DFT results

Compound & Space group & Case & measured & Theory & Remark & Result \\
\hline
Pb2SeTe & Pmn21 & (100) surface, 6.8 Å film & - & WC & doubtful: it includes the strain energy of another functional's geometry & E$_{surf}$ 0.45 J m⁻² \\
MgMnPd6 & I4mm & (100) surface, 7.8 Å film & - & AM05 & - & magnetic moment 0.58 μB/atom \\
WMo & Fd-3m & (111) surface, 14.5 Å film & - & DFT (LDA) & doubtful: it includes the strain energy of another functional's geometry & E$_{surf}$ 3.98 J m⁻² \\
BaN3Cl & P21/m & - & - & DFT-PBEsol & - & electron effective mass 1.05 m0 \\
trigonal FeRaLiF$_{6}$(11$\bar{2}$0) surface & #149 & 8.0 Å thick film & - & DFT-HSE06 & - & average nearest-neighbor distance 1.949 Å; height difference between the highest and lowest nuclei in the film 7.263 Å; minimum atomic pair distance r$_{min}$ 1.773 Å \\
PdNi7Ge4 & Pm & Fe substituting for Ni (site 2 of 7), 1 in 14 & - & r²SCAN+rVV10 & - & energy of substitution 1.03 eV \\
tetragonal GaPt$_{2}$Zr$_{2}$Sb(110) surface & #122 & 8.8 Å thick film & - & DFT-PBEsol & - & vacuum work function 4.01 eV \\
orthorhombic ZnCu$_{2}$SiSe$_{4}$ & - & indium-on-silicon substitution, 1 of 4 replaced & - & DFT (LDA) & doubtful: it includes the strain energy of another functional's geometry & energy of substitution 0.08 eV \\
Pd8SbSe2 & C2/m & (100) surface, 13.9 Å film & - & HISS & doubtful: the k-mesh, or the interpolation on it, may be too coarse & vacuum work function 4.95 eV \\
La4Zn3Si5 & P-6m2 & In substituting for Zn (site 2 of 2), 1 in 9 & - & DFT-PBEsol & doubtful & energy of substitution 0.31 eV \\
monoclinic SnZnAg$_{2}$STe$_{3}$ & #8 & arsenic-on-tellurium substitution (site 2 of 2), 1 of 12 replaced & - & DFT-r2SCAN & - & energy of substitution 0.76 eV \\
triclinic GaFrSSe(100) surface & #2 & 5.5 Å thick film & - & DFT-HSE06 & - & calculated E$_{g}$^dir 3.498 eV \\
tetragonal Bi$_{2}$Ca$_{2}$RbCs & #99 & - & - & PET-OMat-S (machine-learned potential) & - & elastic stiffness constant C$_{44}$ 5.32 GPa; isotropic Poisson ratio (VRH) 0.278; polycrystalline longitudinal sound velocity 2.417 km s⁻¹; S-wave velocity of the polycrystalline material 1.340 km s⁻¹; Debye temperature derived from elastic moduli 124.7 K \\
AsSeCl & C2/m & sheet, 2 layers & - & EV93 & - & E$_{vac}$ − E$_{VBM}$ 5.59 eV \\
monoclinic Al$_{2}$In$_{3}$P$_{5}$(110) surface & #12 & 14.1 Å thick film & Al2In3P5 (alloy, P63mc): band gap = 2.23 eV (nanostructure, 300 K, photoluminescence) & DFT-HSE06 & - & calculated band gap 0.00 eV \\
triclinic RhIr$_{5}$Hf$_{6}$ & #2 & - & - & DFT-HSE06 & - & near-Fermi-level density of states (DOS, window half-width ≈ 0.4 eV) 0.356 states/eV per atom \\
hexagonal RuMgAs(10$\bar{1}$0) surface & #189 & 11.6 Å thick film & - & DFT-HSE06 & doubtful: it includes the strain energy of another functional's geometry & E$_{surf}$ 1.54 J m⁻² \\
Zr5Ru & P4/mmm & (110) surface, 6.9 Å film & - & DFT-r2SCAN & - & near-Fermi-level density of states (DOS, window half-width ≈ 0.2 eV) 1.162 states/eV per atom \\
tetragonal Bi$_{2}$TmO$_{4}$Cl & #123 & neutral chlorine vacancy defect, 32 atoms per supercell & - & DFT-HSE06 & doubtful: the run may have ended in a false, metastable or unconverged electronic or spin state & near-Fermi-level density of states (DOS, window half-width ≈ 0.4 eV) 0.330 states/eV per atom; spin polarization around the Fermi energy -94.36 %; net spin magnetisation per cell 7.109 μ_B; largest on-site spin moment 1.765 μ_B \\
monoclinic CdMgSSe & #6 & neutral selenium vacancy defect (next to 3 Cd and 1 Mg), 32-atom supercell, referenced to the pure elements & - & DFT-HSE06 & - & defect formation enthalpy ΔH$_{f}$ 3.16 eV \\
rhombohedral Zr$_{3}$N$_{4}$(11$\bar{2}$0) surface & #166 & 6.8 Å thick film & - & DFT-HSE06 & - & average nearest-neighbor distance 2.025 Å; height difference between the highest and lowest nuclei in the film 5.551 Å; minimum atomic pair distance r$_{min}$ 1.958 Å \\
FeSi-type AlPd & - & tin-on-palladium substitution, 1 of 32 replaced & - & DFT-r2SCAN & - & lattice parameter a 4.884 Å; average distance from the impurity site to the 13 nearest atoms 2.881 Å; ΔV$_{atom}$/V$_{atom}$ 1.178 % \\
beta-Cu$_{4}$Ti(100) surface & - & 4.5 Å thick film & - & HISS & - & near-Fermi-level density of states (DOS, window half-width ≈ 0.4 eV) 0.387 states/eV per atom \\
La2Ag3Cu & Pmm2 & - & - & LAK & - & near-Fermi-level density of states (DOS, window half-width ≈ 0.4 eV) 0.713 states/eV per atom \\
MnRh6Cd4In & Amm2 & - & - & DFT-r2SCAN & - & Cd–neighbour distance averaged over the 8 closest atoms 2.760 Å \\
tetragonal ZnVHf$_{2}$ & #123 & neutral vanadium-on-zinc antisite defect, 32-atom supercell, referenced to the pure elements & - & DFT-PBEsol & doubtful: the cells may be in different spin or electronic states, so their differences needn't come from the stated change & defect formation enthalpy ΔH$_{f}$ 0.90 eV \\
Ni4AuS8 & F-43m & neutral Au-on-Ni antisite, 26-atom cell & - & DFT-PBEsol & - & near-Fermi-level density of states (DOS, window half-width ≈ 0.4 eV) 0.560 states/eV per atom \\
monoclinic InAgAu$_{2}$Y$_{3}$Mg$_{2}$ & #8 & palladium-on-gold substitution, 1 of 6 replaced & - & DFT-PBEsol & - & near-Fermi-level density of states (DOS, window half-width ≈ 0.4 eV) 0.667 states/eV per atom \\
VTaCSi & P-3m1 & - & - & AM05 & - & near-Fermi-level density of states (DOS, window half-width ≈ 0.4 eV) 0.450 states/eV per atom \\
monoclinic Al$_{4}$PtCa & #11 & lead-on-aluminum substitution (4-fold site), 1 of 16 replaced & - & DFT-PBEsol & - & energy of substitution 1.38 eV \\
NbCo3 & - & (0001) film, about 14 Å thick & - & HSEsol & - & calculated band gap 0.00 eV \\
rhombohedral Cd$_{4}$NaAs$_{3}$ & #166 & magnesium-on-cadmium substitution (3-fold site), 1 of 16 replaced & - & DFT-PBEsol & - & near-Fermi-level density of states (DOS, window half-width ≈ 0.4 eV) 0.081 states/eV per atom \\